DFT results

According to r2SCAN0, AlB2-type MnB₂ has a cell volume per atom of 8.5 Å^3/atom. Experimentally, MnB2 (P6/mmm) has a volume of 7.92 Å³/atom (diffraction).
At the r2SCAN0 level, δ-Ni₂Si shows a cell volume per atom of 10.4 Å^3/atom. In the lab, Ni2Si (Pnma) shows a volume of 10.87 Å³/atom (diffraction).
According to LDA, C15 ZrZn2 in Fd-3m has a cell volume per atom of 15.5 Å^3/atom. In experiments on it, the volume is 16.86 Å³/atom (diffraction).
According to LDA, monoclinic TlAsS₂ in #14 has a cell volume per atom of 23.4 Å^3/atom. When it is measured, the volume is 25.76 Å³/atom (diffraction).